With r2SCAN, we obtain for RhSrGe<sub>3</sub> (space group I4mm) a wavenumber of the lowest-lying optical phonon at the Brillouin zone centre (negative if imaginary) of 106.4 cm^-1. With WC, we obtain for ordered Cs<sub>0.5</sub>Rb<sub>1.5</sub>Se (space group P-4m2) (on the lattice of CsRb3S2) a wavenumber of the lowest-lying optical phonon at the Brillouin zone centre (negative if imaginary) of 52.06 cm^-1. Calculations on YLa<sub>2</sub>Mg (space group P4mm) (-1.6% biaxial strain in the (001) plane) with SOGGA yield a wavenumber of the lowest-lying optical phonon at the Brillouin zone centre (negative if imaginary) of 68.92 cm^-1. Calculations on PdSi2 (space group I4/mcm) (on the lattice of CoSi2) with r2SCAN yield a wavenumber of the lowest-lying optical phonon at the Brillouin zone centre (negative if imaginary) of -97.02 cm^-1. Calculations on In<sub>2</sub>Rh<sub>3</sub>Nb (space group P4/mmm) with HSE06 yield a wavenumber of the lowest-lying optical phonon at the Brillouin zone centre (negative if imaginary) of 80.45 cm^-1. With HSE06, we obtain for Ca3SeC3 (space group P-6m2) (-0.75% uniaxial strain along [0001]) a wavenumber of the lowest-lying optical phonon at the Brillouin zone centre (negative if imaginary) of 89.01 cm^-1. Calculations on ordered Mg<sub>0.4</sub>Cd<sub>0.6</sub>S<sub>0.2</sub>Te<sub>0.8</sub> (space group R3m) with HSE06 yield a wavenumber of the lowest-lying optical phonon at the Brillouin zone centre (negative if imaginary) of 22.72 cm^-1. With rVV10, we obtain for CClN (space group Pmmn) (at 6 GPa) a wavenumber of the lowest-lying optical phonon at the Brillouin zone centre (negative if imaginary) of 111.7 cm^-1. Calculations on IrWTa<sub>2</sub> (space group Fm-3m) with SevenNet-l3i5 (machine-learned potential) yield a wavenumber of the lowest-lying optical phonon at the Brillouin zone centre (negative if imaginary) of 21.44 cm^-1. Calculations on RhInLi<sub>2</sub>O<sub>4</sub> (space group P2/m) with r2SCAN yield a wavenumber of the lowest-lying optical phonon at the Brillouin zone centre (negative if imaginary) of 30.43 cm^-1, an average high-frequency dielectric constant of 4.833 and a long-wavelength index of refraction (isotropic average) of 2.198. Calculations on YSbO<sub>4</sub> (space group I4<sub>1</sub>/a) with HSE06 yield a wavenumber of the lowest-lying optical phonon at the Brillouin zone centre (negative if imaginary) of 98.21 cm^-1. Calculations on MnFeSi8 (space group Cmmm) with r2SCAN (remark: doubtful) yield a wavenumber of the lowest-lying optical phonon at the Brillouin zone centre (negative if imaginary) of -74.26 cm^-1. With PBEsol, we obtain for PbSiGe6 (space group I-4) (+3% biaxial strain in the (001) plane, other dimensions held) a wavenumber of the lowest-lying optical phonon at the Brillouin zone centre (negative if imaginary) of 58.67 cm^-1. Calculations on ordered Ga<sub>0.4</sub>Al<sub>0.6</sub>P<sub>0.6</sub>As<sub>0.4</sub> (space group R3m) (-1% biaxial strain in the (0001) plane) with r2SCAN yield a wavenumber of the lowest-lying optical phonon at the Brillouin zone centre (negative if imaginary) of 53.26 cm^-1, an average high-frequency dielectric constant of 8.554 and a long-wavelength index of refraction (isotropic average) of 2.925. Calculations on Mg2Si (space group Fm-3m) (at 3 GPa) with PET-MAD-S 1.6 (machine-learned potential) yield a wavenumber of the lowest-lying optical phonon at the Brillouin zone centre (negative if imaginary) of 287.8 cm^-1. With PBEsol, we obtain for Al<sub>3</sub>Pt<sub>4</sub>La (space group R-3m) a wavenumber of the lowest-lying optical phonon at the Brillouin zone centre (negative if imaginary) of 67.09 cm^-1. Calculations on AlSb (space group P42/mnm) (-0.5% uniaxial strain along [110]) with r2SCAN yield a wavenumber of the lowest-lying optical phonon at the Brillouin zone centre (negative if imaginary) of 20.20 cm^-1, an orientation-averaged phonon thermal conductivity at room temperature of 19.43 W/mK, a lattice thermal conductivity κ<sub>⊥</sub> (normal to c) at room temperature of 16.79 W/mK, a c-axis lattice thermal conductivity at room temperature of 24.72 W/mK and an average lattice thermal conductivity of the isotopically pure crystal at room temperature of 19.81 W/mK. In experiments on unstrained AlSb (F-43m), the thermal conductivity is 56 W/(m K) (300 K) and the thermal conductivity is 0.57 W/(cm K) (300 K, lattice part). With HSE06, we obtain for InGa5As6 (space group P31m) (+3% uniaxial strain along [11-20], other dimensions held) a wavenumber of the lowest-lying optical phonon at the Brillouin zone centre (negative if imaginary) of 57.90 cm^-1. With r2SCAN, we obtain for Zn<sub>2</sub>SrF<sub>6</sub> (space group C2/m) (-2.4% biaxial strain in the (001) plane) a wavenumber of the lowest-lying optical phonon at the Brillouin zone centre (negative if imaginary) of 77.44 cm^-1, an average high-frequency dielectric constant of 2.167 and a long-wavelength index of refraction (isotropic average) of 1.472. Calculations on CuAuPtHf (space group I-4m2) with PBEsol yield a wavenumber of the lowest-lying optical phonon at the Brillouin zone centre (negative if imaginary) of 91.84 cm^-1. Calculations on Ti3Mo (space group Cmmm) with PET-OMAD-S (machine-learned potential) yield a wavenumber of the lowest-lying optical phonon at the Brillouin zone centre (negative if imaginary) of 65.97 cm^-1. Calculations on ilmenite-type ZnTiO3 (space group R-3) (+2.4% biaxial strain in the (0001) plane, other dimensions held) with r²SCAN+D3(BJ)-ATM yield a wavenumber of the lowest-lying optical phonon at the Brillouin zone centre (negative if imaginary) of 121.3 cm^-1, an average high-frequency dielectric constant of 5.344, a long-wavelength index of refraction (isotropic average) of 2.312 and an optical anisotropy Δn (n<sub>e</sub> − n<sub>o</sub>) of -0.259. Calculations on SnZn<sub>2</sub>Te<sub>2</sub>Se<sub>2</sub> (space group P2) with r2SCAN yield a wavenumber of the lowest-lying optical phonon at the Brillouin zone centre (negative if imaginary) of 55.70 cm^-1. Calculations on AgCuAu<sub>2</sub>Sc<sub>2</sub> (space group I4/mmm) with r2SCAN yield a wavenumber of the lowest-lying optical phonon at the Brillouin zone centre (negative if imaginary) of 44.65 cm^-1.